Fe$_2$MnGa (Fm$\bar{3}$m) | B3LYP | volume: 14.1 Å3/atom
rhombohedral titanous fluoride (R$\bar{3}$c) | DFT-PBE | volume: 15.3 Å3/atom [experiment: volume = 14.53 Å³/atom (diffraction)]